* TiO2 (titanium dioxide) (Pnma): DFT (PBEsol) (remark: without LO-TO splitting) top optical phonon 1004 cm⁻¹ [expt.: TiO2 (P42/mnm): highest zone-centre phonon 828 cm⁻¹ (300 K, polarised Raman)]
* MgZnSe2 (R3m): MACE-MPA-0+D3(BJ) (machine-learned potential) (remark: without LO-TO splitting) top optical phonon 324 cm⁻¹
* SiC (R-3m): DFT-LDA (remark: without LO-TO splitting) top optical phonon 923 cm⁻¹ [expt.: SiC (3-layer polytype, F-43m): highest zone-centre phonon 795 cm⁻¹ (Raman)]
* Au3CuSn4 intermetallic (P-3m1): DFT (PBEsol) (remark: without LO-TO splitting) top optical phonon 225 cm⁻¹
* Pd3In2 intermetallic (R-3m): PET-OMat-S (machine-learned potential) (remark: without LO-TO splitting) top optical phonon 181 cm⁻¹
* ordered Hf0.25Ti0.75O2 (C222): DFT (PBEsol) (remark: without LO-TO splitting) top optical phonon 828 cm⁻¹
* copper mercury tin selenide Cu2HgSnSe4 (I-4): PBEsol+D3(BJ) (remark: without LO-TO splitting) top optical phonon 230 cm⁻¹
* magnesium cobalt oxide MgCoO2 (Pmc21): PET-OMat-S (machine-learned potential) (remark: not the ground state; without LO-TO splitting) top optical phonon 522 cm⁻¹
* Cd2V2O7 (cadmium pyrovanadate) (Fd-3m): DFT (PBEsol) (remark: without LO-TO splitting) top optical phonon 814 cm⁻¹
* AgAlTe2 (silver aluminum telluride) (I-42d), (001)-plane biaxial strain: +1.6%: DFT (PBE) (remark: without LO-TO splitting) top optical phonon 298 cm⁻¹
* LuInGa2O6 (P-3m1), -3% biaxial strain in the (0001) plane, other dimensions held: PET-OMat-S (machine-learned potential) (remark: without LO-TO splitting) top optical phonon 701 cm⁻¹
* Ca3NAs (Pm-3m): DFT-LDA (remark: without LO-TO splitting) top optical phonon 389 cm⁻¹